Calculated properties

Compound & Space group & System & measured & Method & Result \\
\hline
MgCu2-type PuNi2 & - & - & volume = 15.29 Å³/atom (diffraction) & LDA & cell volume per atom 13.7 Å³/atom \\
monoclinic TaNb5C3Se6 & Cm & - & - & rVV10 & calculated E_gap 0.00 eV \\
FePdS2 & P-6m2 & - & - & r²SCAN & magnetic moment 0.62 μB/atom \\
rhombohedral Cd3Zn2Se3Te2 & R3m & pressure: 1 GPa & - & r²SCAN & cell length a 3.988 Å; c-axis length 49.92 Å; mass density 6.956 g cm⁻³; average distance from each atom to its closest neighbor 2.806 Å; minimum first-shell distance around Cd 2.813 Å; maximum distance from Cd to its first-shell neighbors 2.989 Å \\
monoclinic CoNiAgSb4 & C2/m & (010)-plane biaxial strain: +1%, cell clamped out of plane & - & GGA-PBEsol & DOS within ~0.4 eV of EF 0.552 states/eV per atom; strain-induced change in total energy 2.552 meV/atom; average in-plane stress (σxx + σyy)/2 (tensile > 0) 1.966 GPa \\
cubic DyAgCu4 & F-43m & - & - & HSE06 & cell volume per atom 15.8 Å³/atom \\
tetragonal Ti5Co4Ag & P4/mmm & ε_[110] = +1%, uniaxial & - & r²SCAN & DOS within ~0.2 eV of EF 0.624 states/eV per atom; spin polarisation of the electronic states near the Fermi level 56.18 %; maximum site-projected spin moment 1.247 μB \\
tetragonal NaClF & I4/mmm & biaxial ε∥ = +1.6%, (110) plane & - & GGA-PBEsol & calculated E_gap 1.86 eV \\